GeSiO<sub>4</sub> (Cmmm), (001) in-plane biaxial strain of +2% by DFT-PBEsol => lattice parameter a 6.206 Å, b 6.263 Å, c 2.764 Å, density 5.091 g/cm3, avg. NN distance r<sub>NN</sub> 1.828 Å, d<sub>min</sub>(O–first shell) 1.800 Å
indium niobium oxide (InNbO<sub>4</sub>) (P2<sub>1</sub>/c) by DFT-PBE => lattice parameter a 5.298 Å, b 5.064 Å, c 5.252 Å, density 6.447 g/cm3, avg. NN distance r<sub>NN</sub> 2.011 Å, angle between the a and c axes of the conventional cell 96.63 degrees
lithium niobium oxide (LiNbO<sub>3</sub>) (Pna2<sub>1</sub>), (001) in-plane biaxial strain of -1.2% by DFT-PBEsol => lattice parameter a 5.316 Å, b 5.077 Å, c 7.656 Å, density 4.752 g/cm3, avg. NN distance r<sub>NN</sub> 1.906 Å, d<sub>min</sub>(Li–first shell) 1.968 Å [lab value: unstrained LiNbO3 (R3c): density = 4.7 g/cm³ (single crystal, Li-deficient)]
orthorhombic GeS (Pnma), (100) in-plane biaxial strain of +3.6% by rev-vdW-DF2 => lattice parameter a 10.41 Å, b 3.820 Å, c 4.433 Å, density 3.945 g/cm3, avg. NN distance r<sub>NN</sub> 2.449 Å, d<sub>min</sub>(S–first shell) 2.449 Å [lab value: GeS (Pnma): a = 10.47, b = 3.64, c = 4.3 Å (295 K, on the paper's own axes); unstrained GeS (orthorhombic, Pnma): density = 4.24 g/cm³]
zinc indium oxide (ZnIn<sub>2</sub>O<sub>4</sub>) (Pnma), uniaxial strain ∥ [100]: +2.4% by DFT-PBEsol => lattice parameter a 10.67 Å, b 3.268 Å, c 10.37 Å, density 6.593 g/cm3, avg. NN distance r<sub>NN</sub> 2.013 Å, d<sub>min</sub>(O–first shell) 1.861 Å
Ga2PSb (P-4m2), +0.5% biaxial strain in the (001) plane by DFT-PBEsol => lattice parameter a 4.096 Å, c 5.766 Å, density 5.015 g/cm3, avg. NN distance r<sub>NN</sub> 2.464 Å, d<sub>min</sub>(Sb–first shell) 2.596 Å, d<sub>max</sub> from Sb to its first coordination shell 2.596 Å
scandium indium nitride (ScIn<sub>3</sub>N<sub>4</sub>) (Pm-3m), uniaxial strain ∥ [111]: -1.2% by DFT-PBE => lattice parameter a 4.657 Å, density 7.325 g/cm3, avg. NN distance r<sub>NN</sub> 2.329 Å, d<sub>min</sub>(In–first shell) 2.329 Å, d<sub>max</sub> from In to its first coordination shell 2.329 Å, average strain perpendicular to the loading direction 0.242 %
hafnium titanium nitride (Hf<sub>2</sub>Ti<sub>3</sub>N<sub>5</sub>) (Immm), (001) in-plane biaxial strain of +0.8% by DFT-r2SCAN => lattice parameter a 3.114 Å, b 4.407 Å, c 15.33 Å, density 9.005 g/cm3, avg. NN distance r<sub>NN</sub> 2.158 Å, d<sub>min</sub>(Hf–first shell) 2.179 Å